DFT results

V2CP MAX phase (P63/mmc) by PBEsol => average volume per atom 11 Å³/atom
SrCa (Pmmn), 2 + 2 superlattice by PBEsol => average volume per atom 46 Å³/atom
SnGe (R-3m) by r2SCAN => average volume per atom 29 Å³/atom
FeCoPtNi (R3m) by PET-OMat-S (machine-learned potential) => average volume per atom 13 Å³/atom
ordered NiSi₀.₂₅Ge₀.₇₅ (Pm, #6) by PBEsol => average volume per atom 13 Å³/atom
La₄Sb₂F₄BrCl (Pmm2, #25), 2:2 superlattice by PBE => average volume per atom 23 Å³/atom
Ni₂Ru₂GeSi₃ (Pm, #6) by MACE-MPA-0 (machine-learned potential) => average volume per atom 13 Å³/atom
CsKSn₂P₂ (cesium potassium tin phosphide) (P3m1, #156), 2:2 superlattice by PET-OMAD-S (machine-learned potential) => average volume per atom 31 Å³/atom
AlSb (F-43m) by PET-MAD-S 1.6 (machine-learned potential) => average volume per atom 30 Å³/atom [measured: volume = 28.86 Å³/atom (diffraction)]
Sn2Ge2SSeTe2 (Pm), 4 + 4 superlattice by rev-vdW-DF2 => average volume per atom 27 Å³/atom
cubic TiSrO₃ (Pm3̄m, #221) by r2SCAN => average volume per atom 12 Å³/atom [measured: volume = 11.85 Å³/atom (diffraction)]
ScTlSeS (P2/m), 1 + 1 superlattice by PBE => average volume per atom 25 Å³/atom
LiMg (P-6m2), 1 + 1 superlattice by PBE => average volume per atom 21 Å³/atom
Zn₃CdSeSTe₂ (P3m1, #156), 3:3 superlattice by LDA => average volume per atom 25 Å³/atom
intermetallic FeMo (P4/nmm, #129), 2:2 superlattice by PBE (remark: not the ground state) => average volume per atom 14 Å³/atom
CdMgGe₂As₄ (I4̄, #82), 1:1 superlattice by SCAN => average volume per atom 25 Å³/atom
PtPdSe₄ (platinum palladium selenide) (P2/m, #10) by PBE+D3(BJ) => average volume per atom 20 Å³/atom
Cd₃SSeTe (Cm, #8) by PBE => average volume per atom 30 Å³/atom
sinoite (Si₂N₂O) by PET-OMat-S (machine-learned potential) => average volume per atom 12 Å³/atom [measured: volume = 11.82 Å³/atom (diffraction)]
GaAlIn₂Sc₂N₆ (Pmm2, #25), 2:2 superlattice by PBE => average volume per atom 11 Å³/atom
AgGaO2 (P3m1) by SevenNet-0 (machine-learned potential) => average volume per atom 14 Å³/atom [measured: AgGaO2 (Pna21): volume = 13.59 Å³/atom (293 K, diffraction)]
CdMnCu₂K₂S₄ (P4̄m2, #115), 1:1 superlattice by MACE-MPA-0 (machine-learned potential) => average volume per atom 22 Å³/atom
Ni₂PdCoGe₂Si₂ (Pmm2, #25), 1:1 superlattice by PBEsol => average volume per atom 13 Å³/atom
TaYSiGe (Pc, #7), 2:2 superlattice by r2SCAN => average volume per atom 18 Å³/atom
BaSrHf₂O₆ (barium strontium hafnium oxide) (P4/mmm, #123) by PBEsol => average volume per atom 14 Å³/atom
intermetallic FeMoCo₃Pt₃ (Pmm2, #25), 2:2 superlattice by SevenNet-l3i5 (machine-learned potential) => average volume per atom 13 Å³/atom
Ru₄Zn₂SnGe (ruthenium zinc tin germanide) (P4/mmm, #123), 3:3 superlattice by r2SCAN => average volume per atom 14 Å³/atom
In₂AlGaAs₄ (indium aluminum gallium arsenide) (Pm, #6), 1:1 superlattice by r2SCAN => average volume per atom 25 Å³/atom
In₆N₂P₂SbAs (P3m1, #156), 2:2 superlattice by PET-OMat-S (machine-learned potential) => average volume per atom 25 Å³/atom
LiCuTa₂O₆ (lithium copper tantalum oxide) (R3̄, #148), 2:2 superlattice by r2SCAN => average volume per atom 11 Å³/atom
NaAgO (sodium silver oxide) (P4̄2m, #111), 2:2 superlattice by PBEsol => average volume per atom 19 Å³/atom [measured: NaAgO (I-4m2): volume = 17.37 Å³/atom (diffraction)]
alpha-Ti (P6₃/mmc, #194) by r2SCAN => average volume per atom 17 Å³/atom [measured: volume = 17.64 Å³/atom (diffraction)]